Calculated properties

compound, symmetry, system, measured, method, result
Zn₂Be₂SeSTe₂, P3m1, -, -, DFT-PBEsol, mean atomic volume 22 Å^3/atom
orthorhombic SnPd, -, +2% isotropic strain within the (100) plane, unstrained SnPd (Pnma): volume 18.74 Å³/atom (diffraction), DFT-PBEsol, mean atomic volume 19 Å^3/atom
Al₂SeS, P6̄m2, "+2.4% (0001) biaxial strain, out-of-plane dimension fixed", -, GW (G0W0 from PBE), calculated band gap 2.1 eV
antimony arsenide, R3m, under +4.5% shear between [112̄0] and [0001], -, DFT-PBEsol, lowest optical-branch frequency at the BZ center (negative for an imaginary mode) 103.0 cm^-1